DFT results

Crystal & Space group & experiment & Method & Result \\
\hline
MgNb$_{2}$Ni$_{9}$ & P4/mmm, No. 123 & - & DFT (r2SCAN) & interband contribution to ε$_{2}$ at 0.5 eV 16; interband contribution to ε$_{2}$ at 0.75 eV 29; interband contribution to ε$_{2}$ at 1 eV 48; interband contribution to ε$_{2}$ at 1.25 eV 59; interband contribution to ε$_{2}$ at 1.5 eV 50; interband contribution to ε$_{2}$ at 2 eV 42 \\
Mg$_{2}$AgZn$_{2}$ & C2/c, No. 15 & - & DFT (r2SCAN) & optical reflectivity R at 450 nm 80 %; optical reflectivity R at 550 nm 78 %; optical reflectivity R at 633 nm 78 %; optical reflectivity R at 650 nm 77 % \\
Tl$_{2}$HgGeTe$_{4}$ & I-42m, No. 121 & - & r²SCAN+rVV10 & number of 6s electrons per thallium atom in filled states 1.9; mean energy of the filled thallium 6s states measured from the valence band edge -5.00 eV; number of 6p electrons per thallium atom in filled states 1.2; number of 5d electrons per mercury atom in filled states 10; mean energy of the filled mercury 5d states measured from the valence band edge -7.00 eV; number of 4s electrons per germanium atom in filled states 1.4 \\
Na$_{5}$TlF$_{6}$ & C2/m, No. 12 & - & DFT (r2SCAN) & ΔE$_{f}$ -2.71 eV per atom \\
InGeAsS & P3m1, No. 156 & - & r²SCAN+SOC & hole-band spin splitting 44 meV; spin-splitting energy ΔE (CB) 16 meV; k-linear conduction-band spin-splitting coefficient 0.62 eV Å \\
C$_{2}$H$_{3}$F$_{2}$NO & P2$_{1}$/c, No. 14 & - & r²SCAN+rVV10 & hole eff. mass (8° from ab-plane normal) 9.3 m_e; hole effective mass along the b axis 16 m_e \\
MgZrZn & P4mm, No. 99 & - & DFT (r2SCAN) & ΔE$_{f}$ -0.17 eV per atom \\
C$_{10}$H$_{6}$Cu$_{2}$N$_{4}$ & C2/c, No. 15 & - & r²SCAN+rVV10 & electron effective mass in a direction tilted 14 degrees from the c axis 2.6 m_e; b-axis electron effective mass 5.5 m_e; electron mass in a direction 14° away from the perpendicular to the b–c plane 9.3 m_e \\
Se & C2221 & Se (P3121): band gap = 1.74 eV; Se (P3221): smallest direct gap = 1.95 eV (at an unstated temperature) & hybrid DFT (HSE06) & calculated E$_{g}$ (direct) 2.27 eV; calculated E$_{g}$^SOC 1.99 eV \\
Li$_{2}$Cr$_{2}$O$_{7}$·2H$_{2}$O & C2/c, No. 15 & - & DFT (r2SCAN) & ⟨V$_{Bader}$⟩(Li) 3.2 Å³; ⟨V$_{Bader}$⟩(Cr) 7.3 Å³; ⟨V$_{Bader}$⟩(O) 16.9 Å³; ⟨V$_{Bader}$⟩(H) 1.9 Å³ \\
CaBe2Ge2-type LaNi$_{2}$As$_{2}$ & - & - & DFT (r2SCAN) & ρλ figure of merit along the worst transport axis 39.9 ×10⁻¹⁶ Ω m² \\
zinc gallate (ZnGa$_{2}$O$_{4}$) & Imma, No. 74 & - & DFT (r2SCAN) & electric field gradient (EFG) V$_{zz}$ at zinc nuclei 2.04 ×10²¹ V/m²; (V$_{xx}$ − V$_{yy}$)/V$_{zz}$ at the Zn site 0.98; Zn quadrupolar coupling constant C$_{Q}$ (absolute value) 6.01 MHz; highest pure quadrupole resonance frequency of zinc 1.60 MHz \\